Simulation summary

BaLa2O4 [Cmcm]
functional: DFT-r2SCAN
volume: 18.4 Å³/atom

VNi [P4/mmm], uniaxial strain ε = +1% along [001]
functional: MEAM (force field)
volume: 12.4 Å³/atom

FeSnPb [Ima2], spins antiparallel between neighbouring (110) planes
functional: HISS
remark: doubtful: this method may have relaxed the cell to another structure than the given one
volume: 22.6 Å³/atom

PbNb6O16 [Amm2]
functional: DFT-r2SCAN
volume: 13.0 Å³/atom

Ba2CoMoO6 [Fm-3m]
functional: MACE-MPA-0 (machine-learned potential)
volume: 14.0 Å³/atom
measured: volume 13.22 Å³/atom (diffraction)

rock-salt CeN, (111)-plane biaxial strain: +0.5%
functional: MACE-MPA-0 (machine-learned potential)
volume: 16.2 Å³/atom
measured: unstrained CeN (Fm-3m): volume 15.73 Å³/atom (diffraction)

Li8Si [I4/mmm]
functional: DFT-r2SCAN
volume: 17.3 Å³/atom

Ba2Ga3Al4Ge [P-4m2], (001)-plane biaxial strain: +3%
functional: DFT-HSE06
volume: 23.7 Å³/atom